Simulation summary

Q: What does r2SCAN+rVV10 give for the Nb_Si defect (site 1 of 2) in two-layer pseudowollastonite (CaSiO3) (1 of 6 replaced)?
A: The total spin moment m_s of the cell is 1 μ_B.

Task: estimate the GGA-PBEsol result for the V_Cd^0 defect (site 1 of 6) in Cd6STe5 in P3m1, No. 156 (36 atoms per supercell) (remark: doubtful: the moment doesn't fit the electron count, so bands are partly filled on this k-mesh).
Answer: total spin moment m_s of the cell 0.579 μ_B and largest local magnetic moment (spin contribution) 0.062 μ_B

Q: What does HSE give for the Ca_In defect in delafossite InAgO2 in R-3m, No. 166 (1 of 7 replaced)?
A: The computed largest eigenvalue gap in the neighborhood of the Fermi level is 1.681 eV, the computed energy gap between occupied and unoccupied states is 0.000 eV, the total spin moment m_s of the cell is 1 μ_B and the largest local magnetic moment (spin contribution) is 0.092 μ_B.
As measured, undoped InAgO2 (R-3m) has an optical gap of 1.9 eV (optical onset).

Task: estimate the GGA-PBEsol result for the Gd_Nb defect in B-Nb2O5 (1 of 8 replaced).
Answer: unit cell dimension a 12.95 Å, b lattice parameter 4.937 Å, cell length c 5.676 Å, average of the 6 shortest interatomic distances from the doping site 2.246 Å and relative variation of the volume per atom 3.863 %

Q: What does GGA-PBEsol give for Ba3NiSb2O9 in P-3m1?
A: The near-Fermi-level density of states (DOS, window half-width ≈ 0.4 eV) is 0.271 states/eV per atom, the spin polarisation in the vicinity of the Fermi level is -68.99 % and the largest local magnetic moment (spin contribution) is 1.572 μ_B.

Q: What does GGA-PBEsol give for the Cd_In defect in InPt2U2 in P4/mbm, No. 127 (doped with 25% cadmium) (remark: not the ground state)?
A: The near-Fermi-level density of states (DOS, window half-width ≈ 0.4 eV) is 2.438 states/eV per atom, the spin polarisation in the vicinity of the Fermi level is 62.55 %, the total spin moment m_s of the cell is 13.75 μ_B and the largest local magnetic moment (spin contribution) is 1.539 μ_B.

Task: estimate the r²SCAN result for Zn2Ag6Au in C2/m, No. 12.
Answer: unit cell dimension a 10.40 Å, b lattice parameter 2.999 Å, cell length c 10.10 Å, theoretical density 10.85 g/cm³, mean NN distance 2.688 Å and lattice angle β of the conventional cell 108.6 degrees

Q: What does HSE give for the V_Zn^0 defect (site 5 of 5) in ordered Cd0.5Zn0.5S0.8Se0.2 in Cm, No. 8 (40 atoms per supercell) (remark: doubtful: the moment doesn't fit the electron count, so bands are partly filled on this k-mesh)?
A: The computed largest eigenvalue gap in the neighborhood of the Fermi level is 1.840 eV, the computed energy gap between occupied and unoccupied states is 0.000 eV, the total spin moment m_s of the cell is 1.499 μ_B and the largest local magnetic moment (spin contribution) is 0.268 μ_B.

Q: What does BLYP give for the V_Pb^0 defect (next to 3 S and 3 Se) in Pb2MgS2Se in P3m1, No. 156 (24 atoms per supercell)?
A: The computed largest eigenvalue gap in the neighborhood of the Fermi level is 0.910 eV and the computed energy gap between occupied and unoccupied states is 0.292 eV.

Task: estimate the HSE result for the O_i^0 defect in Ga4Ru4Ba3 in I-42m, No. 121 (33 atoms per supercell).
Answer: computed energy gap between occupied and unoccupied states 0.000 eV

Task: estimate the GGA-PBEsol result for the Vac_F^0 defect in V2BaF6 in P-31m, No. 162 (27 atoms per supercell) (remark: not the ground state).
Answer: total spin moment m_s of the cell 19 μ_B and largest local magnetic moment (spin contribution) 2.412 μ_B

Q: What does GAM give for the Pt_Co defect in L12 Co3V (1 of 24 replaced)?
A: The substitutional energy is -0.5 eV.

Q: What does HSE give for a BiAgOSe(1 0 1) slab in P4/nmm, No. 129 (7.3 Å thick layer)?
A: The electron affinity χ is 4.2 eV.

Task: estimate the r²SCAN result for the Nb_W defect in WTa2 in C2/m, No. 12 (1 of 12 replaced).
Answer: near-Fermi-level density of states (DOS, window half-width ≈ 0.4 eV) 0.956 states/eV per atom

Q: What does HSE give for MgZnGaPN4 in Pc?
A: The computed band-gap energy is 3.9 eV.

Task: estimate the HISS result for PdCaSeO6 in P312, No. 149.
Answer: electron effective mass m* 2.85 m_0

Q: What does r²SCAN give for TiCuTlTe3 in P21/m, No. 11?
A: The unit cell dimension a is 8.615 Å, the b lattice parameter is 4.001 Å, the cell length c is 10.54 Å, the theoretical density is 6.928 g/cm³, the mean NN distance is 2.782 Å and the lattice angle β of the conventional cell is 112.9 degrees.
Measurements on TiCuTlTe3 (P21/m) find a = 8.409, b = 3.956, c = 10.261 Å (single crystal, 115 K, single-crystal X-ray diffraction, on the paper's own axes).

Task: estimate the r²SCAN result for Sb substituting for Te in Na5CuO2Te in P4/mmm (1 in 4).
Answer: unit cell dimension a 4.699 Å, cell length c 8.356 Å, average of the 12 shortest interatomic distances from the doping site 3.239 Å and relative variation of the volume per atom 0.444 %

Q: What does HSE give for the Cd_Ga defect in GaRh5Mg2B2 in P4/mbm, No. 127 (1 of 4 replaced)?
A: The near-Fermi-level density of states (DOS, window half-width ≈ 0.4 eV) is 0.230 states/eV per atom.

Task: estimate the HSE result for a WTaGe2Si2(1 1 0) slab in P4/mmm, No. 123 (11.6 Å thick layer).
Answer: computed band-gap energy 0.0 eV

Task: estimate the GGA-PBEsol result for AlGa4Cu in I4/mcm, No. 140.
Answer: near-Fermi-level density of states (DOS, window half-width ≈ 0.4 eV) 0.312 states/eV per atom

Task: estimate the r²SCAN result for the Zn_Mg defect in InYMg in P-62m, No. 189 (doped with 11.1% zinc).
Answer: unit cell dimension a 7.475 Å, cell length c 4.652 Å, average of the 12 shortest interatomic distances from the doping site 3.241 Å and relative variation of the volume per atom -1.288 %

Task: estimate the TM result for the Ca_Ru defect in RuB2 in Pmmn, No. 59 (1 of 8 replaced).
Answer: near-Fermi-level density of states (DOS, window half-width ≈ 0.4 eV) 0.281 states/eV per atom

Q: What does HSE give for the Ga_Zn defect in Zn4Cu4Hf in I4/mmm, No. 139 (1 of 12 replaced)?
A: The near-Fermi-level density of states (DOS, window half-width ≈ 0.4 eV) is 0.266 states/eV per atom.